3R-GaSe
functional: r²SCAN
computed Kane energy EP of the lowest direct interband transition: 3.10 eV

TiMn3As4 (space group P63/mmc)
functional: r²SCAN
computed VBM–CBM gap: 0.00 eV

HfTi2TaN4 (space group P-3m1)
functional: linear response in r2SCAN
electron-phonon coupling constant λ: 0.56

cubic Cu1 Li1 Sc2 (space group F-43m)
functional: r²SCAN
shear modulus G: 21 GPa
Young's modulus E: 56 GPa

triclinic Ag5 Cu1 O8 (space group P-1)
functional: r2SCAN+U
highest magnetic moment on any atom: 0.60 μB
μ_0M_s: 0.00 T
magnitude of the spin polarisation of the Fermi-level density of states: 0.00 %
FM stabilisation energy against the most favourable competing order: -6 meV per magnetic atom

trigonal Mo1 Sc1 Tc7 Zr3 (space group P3m1), spin-orbit: if heavy
functional: linear response in r2SCAN
electron-phonon coupling constant λ: 1.49

Y6Al2BC (space group Fm-3m), (110) surface
functional: r²SCAN
work function: 2.60 eV

Sb2As4Te3 (space group P-3m1)
functional: r2SCAN+D4
average volume per atom: 26.6 Å³ per atom

tetragonal Co1 Nb4 Ni1 (space group P4/mcc)
functional: r²SCAN
shear modulus G: 60 GPa
Young's modulus E: 165 GPa

trigonal Mg2 O4 Si1 (space group P-3m1), (10-10) slab
functional: r²SCAN
γ_surf: 1.64 J/m2

Zn7Al2(Br2)2(OH)14Cl2F4 (space group P-1)
functional: r2SCAN+rVV10
formation energy: -1.56 eV atom⁻¹

orthorhombic Nb1 Ru2 Ti1 (space group Cmmm), (041) slab
functional: r²SCAN
work function: 4.48 eV

LiPd2Be13B2 (space group P-6m2), (11-22) surface
functional: r²SCAN
γ_surf: 1.79 J/m2

monoclinic Cd1 Mg1 Sb4 Zn2 (space group P21), temperature: 900, bands: hse06, carriers: holes, doping: 19
functional: strained cells' stresses (r2SCAN)
longitudinal modulus CL as entered in AMSET: 84 GPa

orthorhombic Be1 Ga2 O4 (space group Pnma)
functional: r²SCAN
ρ_calc: 4.61 g cm⁻³
ΔE vs. competing phases: 43 meV per atom
cohesive energy (E_coh): 5.28 eV atom⁻¹

chalcopyrite GaAlP2
functional: r²SCAN
average volume per atom: 20.4 Å³ per atom

monoclinic F2 O2 Sr2 (space group C2/m)
functional: HSE06
computed minimum direct energy gap: 5.31 eV
computed E_gap with SO coupling: 5.01 eV

cubic H3 K1 Ni1 (space group Pm-3m)
functional: r²SCAN
highest magnetic moment on any atom: 1.11 μB
μ_0M_s: 0.00 T
FM stabilisation energy against the most favourable competing order: -232 meV per magnetic atom

orthorhombic O4 Se1 Te1 (space group Ima2)
functional: G0W0 from r2SCAN
computed difference between the direct and fundamental G0W0 band gaps without excitonic effects: 0.12 eV

tetragonal Ag2 Si1 Te4 Zn1 (space group I-4), temperature: 900, bands: hse06, carriers: holes, doping: 19
functional: AMSET without the carriers' screening of phonons (r2SCAN's bands fitted to HSE06's, with spin-orbit coupling)
AMSET thermopower at 900 K for 10¹⁹ cm⁻³ hole doping: 417 μV K⁻¹

hexagonal As1 Bi4 Cs1 Hf3 (space group P6/mmm)
functional: r²SCAN
formation energy: -0.39 eV atom⁻¹

Mg3B5C (space group P-6m2)
functional: linear response in PBEsol
electron-phonon coupling constant λ: 0.45

rhombohedral Al9 Dy1 Ni3 (space group R32)
functional: r²SCAN
ρ_calc: 4.69 g cm⁻³
ΔE vs. competing phases: -23 meV per atom
DOS at EF: 0.17 per eV per atom

D019 Fe3Sn (space group P63/mmc), double counting: fixed, bands: r2scan, kelvin: 600
functional: r2SCAN+DMFT at 600 K with a fixed double counting, paramagnetic, with an assumed rate for phonons
ρ(T = 600 K) calculated within DMFT: 134 micro-ohm cm
S(600 K) from paramagnetic DMFT: -8 μV K⁻¹

monoclinic Ag3 Ir7 S12 (space group C2/m)
functional: HSE06
computed VBM–CBM gap: 1.73 eV

β-Ni(OH)2
functional: r2SCAN+U+rVV10
highest magnetic moment on any atom: 1.72 μB
μ_0M_s: 0.00 T
FM stabilisation energy against the most favourable competing order: -1 meV per magnetic atom
experiment: ordered moment = 2 μB (beta, brucite type, powder, for Ni, neutron diffraction)

orthorhombic As1 I1 Zn2 (space group Pna21)
functional: r²SCAN
ρ_calc: 5.05 g cm⁻³
ΔE vs. competing phases: -2 meV per atom
cohesive energy (E_coh): 2.18 eV atom⁻¹

cuspidine-type Nd4Ga2O9
functional: HSE06
remark: 4f levels left out
computed VBM–CBM gap: 5.21 eV

Ba3Nb6Si4O26 (space group P31m)
functional: r²SCAN
shear modulus G: 68 GPa
Young's modulus E: 163 GPa

monoclinic Al2 O5 Ti1 (space group C2/c)
functional: HSE06
computed minimum direct energy gap: 4.49 eV
ρ_calc: 4.04 g cm⁻³
ΔE vs. competing phases: 60 meV per atom
experiment: Al2 O5 Ti1 (Cmcm): density = 3.68 g/cm³

cubic Ba1 Cs1 O6 Ta1 W1 (space group F-43m)
functional: r²SCAN
highest magnetic moment on any atom: 0.58 μB
μ_0M_s: 0.00 T
magnitude of the spin polarisation of the Fermi-level density of states: 0.00 %
FM stabilisation energy against the most favourable competing order: -10 meV per magnetic atom

tetragonal As2 Hg1 (space group P43212)
functional: r²SCAN
ρ_calc: 7.35 g cm⁻³
cohesive energy (E_coh): 2.07 eV atom⁻¹